Computed values

crystal & symmetry & system & functional & V/N [Å³/atom] & lab value \\
\hline
NiAs-type ScTe & - & -2% equibiaxial strain in (11-20) & LDA & 23.5 & - \\
intermetallic Pt$_5$Ga & P-1 & - & r²SCAN & 15.1 & - \\
intermetallic MoZn$_3$ & Pm-3m & - & optB88-vdW & 14.1 & - \\
intermetallic Ti$_2$Nb & Cmcm & - & GGA-PBEsol & 17.0 & - \\
intermetallic Sc$_6$CuAuIn$_4$ & I4/mmm & - & HSE12s & 21.3 & - \\
indium aluminum nitride InAl$_6$N$_7$ & R3m & +1% [0001] uniaxial strain & GGA-PBEsol & 11.2 & - \\
Sc2AsTe & P63/mmc & -2% biaxial strain in the (0001) plane & TM & 21.8 & - \\
Hf$_2$TiS$_5$Se & Cm & +4.5% [100] uniaxial strain & PET-OMAD-S+D3(BJ) (machine-learned potential) & 20.1 & - \\
PbGe8Si3 & P3m1 & - & LDA & 23.1 & - \\
CuAsS & P-3m1 & - & r²SCAN+SOC & 19.2 & CuAsS (Pnma): volume 19.37 Å³/atom (diffraction) \\
SbS$_2$ & C2/m & -0.5% equibiaxial strain in (001) & rVV10 & 24.1 & - \\
PbSi$_3$CGe$_3$ & Pmm2 & - & GGA-PBEsol & 20.2 & - \\
CaGa$_2$SiN$_4$ & I-42m & at p = 12 GPa & GGA-PBEsol & 10.7 & - \\
Ag$_2$Al$_2$Se$_2$TeS & P1 & at p = 4 GPa & mBEEF & 23.6 & - \\
Cs$_2$Rb$_2$AuI$_2$Cl & P2/m & - & GGA-PBEsol & 46.1 & - \\
intermetallic TaMo$_2$ & Fd-3m & - & r²SCAN & 16.9 & - \\